Calculated properties

Ni2Te3O8 (C2/c) by PBE+U => magnetic moment 0.00 Bohr magnetons per atom
VNF (Cmmm), at the lattice parameters of NbNF by DFT (PBE) => magnetic moment 0.33 Bohr magnetons per atom
CdMn3Ru4O12 (Im-3) by PBE+U => magnetic moment 0.35 Bohr magnetons per atom
L10 NiPt (P4/mmm) by r2SCAN meta-GGA => magnetic moment 0.62 Bohr magnetons per atom; vs measured: Ni0.5Pt0.5 (alloy, Fm-3m): saturation moment per atom = 0.22 μB (average moment per atom)
AuCrTe2 (P-3m1), +2% biaxial strain in the (11-20) plane, other dimensions held by DFT (PBE) => magnetic moment 0.80 Bohr magnetons per atom
MnFeSb (P-62m) by DFT (PBEsol) => magnetic moment 1.50 Bohr magnetons per atom
PtFe3 (P4/mmm) by DFT (PBEsol) => magnetic moment 2.14 Bohr magnetons per atom; vs measured: PtFe3 (Cu3Au (L1_2) type, ordered, Pm-3m): saturation moment per atom = 2.2 μB (extrapolated to 0 K, magnetization)
CaMnF2I2 (R-3m) by r2SCAN meta-GGA => magnetic moment 0.83 Bohr magnetons per atom
Mn5CoPd10Sn4 (R-3m) by DFT (PBE) => magnetic moment 1.15 Bohr magnetons per atom
ReMoS3Se (P3m1) by r2SCAN meta-GGA => magnetic moment 0.13 Bohr magnetons per atom
VTe2, sheet by revPBE => magnetic moment 0.33 Bohr magnetons per atom
Co3NiSiGe (Pm) by r2SCAN meta-GGA => magnetic moment 0.41 Bohr magnetons per atom